DFT-PBEsol gives K3RbS2 (P-4m2) a static dielectric constant of 6.3.
DFT-r2SCAN predicts that Mg2Te5Zn3 (I-4m2) has a calculated band gap of 2.05 eV.
DFT-r2SCAN predicts that β-AgMgSb (+1.5% isotropic strain within the (100) plane) has a density of states within about 0.2 eV of the Fermi level of 0.114 states/eV per atom, an energy relative to the unstrained cell of 3.653 meV/atom and a mean in-plane stress, positive in tension of 1.628 GPa.
mTASK predicts that CdPb4STe4 (R3m) has a calculated band gap of 1.19 eV.
PET-OMat-S (machine-learned potential) predicts that Hf2MoZr (P4/mmm) has an elastic constant C44 of 4.98 GPa, a Poisson's ratio (Hill average) of 0.426, a longitudinal speed of sound in a polycrystal of 3.321 km/s, a transverse speed of sound in a polycrystal of 1.193 km/s and an elastic Debye temperature of 146.8 K.
DD-PBE0 gives NaLiTa2S4 (P-3m1) (-1.5% biaxial strain in the (0001) plane, other dimensions held) a calculated band gap of 1.05 eV.
DFT-r2SCAN predicts that CdMg2Te6Zn3 (P3m1) ((0001) in-plane biaxial strain of +2.4%, no out-of-plane cell relaxation) has an energy relative to the unstrained cell of 10.69 meV/atom and a mean in-plane stress, positive in tension of 2.157 GPa.
DFT-HSE06 predicts that B2CaTe4 (Cccm) has a volume of 26.8 Å³ per atom.
PET-OMAD-S (machine-learned potential) predicts that ScTiSnN (P-3m1) has a formation energy of -1.34 eV per atom.
DFT-PBEsol gives GaAl4AsSb4 (R3m) a lowest optical phonon at the zone centre (negative if imaginary) of 36.05 cm⁻¹.
vdW-DF-cx gives PtRuSc2 (P4/mmm) a calculated band gap of 0.00 eV.
DFT-r2SCAN predicts that Ag2ZnPbSe4 (I-4) has a lowest optical phonon at the zone centre (negative if imaginary) of 24.09 cm⁻¹, a mean lattice thermal conductivity at 300 K of 0.913 W/(m K), a lattice thermal conductivity across the c axis at 300 K of 0.945 W/(m K), a lattice thermal conductivity along the c axis at 300 K of 0.850 W/(m K) and a mean lattice thermal conductivity at 300 K with a single isotope of each element of 0.915 W/(m K).
DFT-PBEsol gives La6Ge2SeS3 (C2) a volume of 26.7 Å³ per atom.
TASK predicts that AsB3N2 (P3m1) (at 8 GPa) has a density of states within about 0.2 eV of the Fermi level of 0.069 states/eV per atom.
DFT-r2SCAN gives Ga4PSb3 (R3m) a formation energy of -0.24 eV per atom.
DFT-PBEsol gives Ag4Sc3Y (P4/mmm) a bulk modulus of 87 GPa.
MS2 predicts that Cs2Pd3Se4 (Fmmm) (remark: doubtful: it includes the strain energy of another functional's geometry) has a formation energy of -0.80 eV per atom.
r2SCAN-L gives MgSi2YZn (Pmmm) a density of states within about 0.4 eV of the Fermi level of 0.312 states/eV per atom.
evGW0@r2SCAN gives InK2O4Tl (P2/m) a calculated band gap of 2.78 eV.
TM predicts that Pt4SSe3Te4 (Cm) (remark: doubtful: it includes the strain energy of another functional's geometry) has a formation energy of -0.31 eV per atom.
HISS predicts that AsGa2InSb2 (P3m1) (-4.5% isotropic strain within the (10-10) plane) has an energy relative to the unstrained cell of 45.94 meV/atom and a mean in-plane stress, positive in tension of -5.987 GPa.
BEEF-vdW gives Al3CuRu2 (Amm2) a volume of 13.9 Å³ per atom.
HSE12s+SOC predicts that LaCo2Si2 (Fmmm) has a calculated band gap of 0.00 eV.
DFT-PBEsol predicts that Rh2CdIn (P4/mmm) has an elastic Debye temperature of 331.0 K.
DFT-PBEsol gives Cl2HNa3 (P-3m1) a static dielectric constant of 8.5.
DFT-PBEsol predicts that B2Co3Y (P6/mmm) (at 5 GPa) has a volume of 10.3 Å³ per atom. As measured, B2Co3Y (P6/mmm) at ambient pressure has a volume of 11.01 Å³/atom (diffraction).
DFT-r2SCAN gives Al3Hg3O2SSb3 (Cm) an electron effective mass of 0.25 electron masses.
HSE06+BSE predicts that ClInS (P2_1/m) has a refractive index at 589 nm with excitons of 2.234.
mTASK gives Br6InK2Tl3 (C2) ((001) in-plane biaxial strain of +1.5%, no out-of-plane cell relaxation) a calculated smallest direct gap of 4.773 eV.
DFT-HSE06 gives Mg2S4TeZn3 (R3m) (+0.75% isotropic strain within the (0001) plane) a strain normal to the (0001) plane of -0.455 %.
AFQMC predicts that BaAg2S2 (P-3m1) has a cohesive energy of 3.728 eV/atom.
Hartree-Fock predicts that InGaAl2P3As (Cm) has a calculated band gap of 7.33 eV.